Calculated properties

[SevenNet-0 (machine-learned potential)] TiMoCo2Si2 (space group Pmn2_1): average volume per atom = 12.8 A^3/atom
[PET-OMAD-S+D3(BJ) (machine-learned potential)] zinc-blende ZnS: average volume per atom = 18.7 A^3/atom [observed: volume = 20.51 Å³/atom (diffraction)]
[PBE] CsCl-type SrCd: average volume per atom = 33.7 A^3/atom [observed: volume = 32.07 Å³/atom (diffraction)]
[PBEsol] K3NaBa2Sn2O8 (space group P1): average volume per atom = 17.0 A^3/atom
[PBE] TiMo4 (space group I4/m): average volume per atom = 15.7 A^3/atom
[SevenNet-l3i5+D3(BJ) (machine-learned potential)] Bi2O2Se (space group I4/mmm): average volume per atom = 18.4 A^3/atom [observed: volume = 18.49 Å³/atom (diffraction)]
[SevenNet-0+D3(BJ) (machine-learned potential)] InAlO3 (space group Cm): average volume per atom = 11.2 A^3/atom
[PBE] BaSr4Al9 (space group R-3m): average volume per atom = 25.9 A^3/atom